According to HSE06, Ba₇BiNb₄O₂₄V₄ (P1) has a net magnetic moment of 0.1 μB per atom.

At the PBEsol level, Dy₂FeN₃ (Immm) (remark: 4f moments left out) shows a net magnetic moment of 0.0 μB per atom.

According to r2SCAN+rVV10, NbP (I4₁md) has a volume of 16 Å³ per atom.

According to r2SCAN, the (0001) surface of S₂Se₃Y₆ (R-3m) has a work function of 3.9 eV.

According to PBEsol, Ge₂Ru (C2/m) has a mean surface energy of the equilibrium shape of 1.41 J/m², a share of the equilibrium shape on its main form of face of 18 %, a flatness of the equilibrium shape of 1.18, an elongation of the equilibrium shape of 1.11, a sphericity of the equilibrium shape of 0.93 and a formation energy of a 5 nm particle of -0.140 eV per atom.

At the r2SCAN+rVV10 level, NbSe₅ (P-1) shows a formation energy of -0.5 eV per atom.

At the r2SCAN level, BiPt₂Te₃ (P-3m1) shows a bulk modulus of 53 GPa.

According to r2SCAN+rVV10, Ca2Ag5Zn5 (Cmmm) has a volume of 19 Å³ per atom.

According to r2SCAN, Ga₉GeMn₃ (P6₃/mmc) has a net magnetic moment of 0.0 μB per atom.

At the r2SCAN+rVV10 level, Br₅InSn₂ (I4/mcm) shows a density of 5.12 g/cm³, an energy above competing phases of 0 meV/atom and a cohesive energy of 2.94 eV/atom.

According to r2SCAN, the (11-20) surface of Fe₄GeMn₂Si (R-3m) has a surface energy of 1.9 J/m².

At the the study of a defect in HSE06 (with r2SCAN+rVV10's lattice and size correction) level, interstitial H in C6O2F4 (P21/c) shows a defect's donor level by HSE06, below the conduction-band bottom of 1.85 eV, a defect's deepest level by HSE06, from the nearer band edge of 0.98 eV and a formation energy of interstitial H⁺ at the valence-band top, from H2 gas, by HSE06 of -0.82 eV.

According to PBEsol, a V_O⁰ center in Ir₆La₄O₁₉ (I23) (μ_O at the O-rich limit) has a formation energy of 2.4 eV.

According to G₀W₀@r2SCAN, SrY2O4 (Pnma) (start: r²SCAN) has a least direct gap by G0W0 from r2SCAN of 6.10 eV and an excess of the least direct gap over the band gap by G0W0 from r2SCAN of 0.00 eV. As measured, SrY2O4 (Pnma) has a band gap of 6.1 eV (vacuum-ultraviolet reflectance).

According to r2SCAN+rVV10, Pd₁₃Sn₂ (P-1) has a bulk modulus of 187 GPa.

At the r2SCAN+rVV10 level, O₅SrZn₄ (P3m1) shows a formation energy of -1.8 eV per atom.

According to r2SCAN, CdRh₂Zr (Fm-3m) has a net magnetic moment of 0.0 μB per atom.

According to a fit to the RPA's screening (on r2SCAN's bands), O₄SiZn₂-IV has an inverse range of the screening of 1.39 Å⁻¹.

At the r2SCAN+rVV10 level, a V_Cu⁰ center in CuIn₂PSe₂ (I-4m2) (μ_Cu at the Cu-rich limit) shows a formation energy of 0.3 eV.

At the DD-r2SCANH with spin-orbit coupling level, huanzalaite (MgO₄W) shows an excess of the least direct gap over the band gap by DD-r2SCANH of 0.09 eV.

At the r2SCAN+rVV10 level, P₁₆PdSb₁₆Sn₁₆Zn₁₅ (P1) shows a bulk modulus of 61 GPa.

At the r2SCAN level, CaGeO₃ perovskite (Pnma) shows a density of 5.15 g/cm³, an energy above competing phases of 65 meV/atom and a cohesive energy of 5.37 eV/atom. In experiments on it, the density is 5.17 g/cm³ (perovskite).

According to r2SCAN, O₆TiZr₂ (P4₂/mnm) has a density of 5.01 g/cm³, an energy above competing phases of 66 meV/atom and a cohesive energy of 7.22 eV/atom.

According to HSE06, as a correction to r2SCAN+rVV10, the (0001) surface of BaBr₆Sn₂ (P-31m) has an ionisation energy by HSE06 of 5.52 eV and an electron affinity by HSE06 at the most stable face of 2.20 eV.

According to r2SCAN, Hg₅SSe₄ (R3m) has a bulk modulus of 51 GPa.

According to HSE06, CaGeN2 (Pbca) has a computed band gap of 4.0 eV.

At the r2SCAN+rVV10 level, the (0001) surface of AlAsO₃ (R-3) shows a surface energy of 0.1 J/m².

According to r2SCAN, the (111) surface of Hg₃Mg₄Sn (P4/mmm) has a work function of 4.0 eV.

According to r2SCAN, CoNiTe₂ (P-3m1) has a volume of 19 Å³ per atom.

At the DD-r2SCANH level, BaEr₂Te₄ (Pnma) (remark: 4f levels left out) shows an excess of the least direct gap over the band gap by DD-r2SCANH of 0.00 eV.

According to r2SCAN+rVV10, Al₄InSb₅ (Imm2) has a density of 4.57 g/cm³, an energy above competing phases of 3 meV/atom and a cohesive energy of 3.39 eV/atom.

At the the study of doping limits (r2SCAN, against HSE06's band edges) level, AgGaO2 (Pna21) shows a n-type doping limit below the conduction-band bottom of -0.391 eV.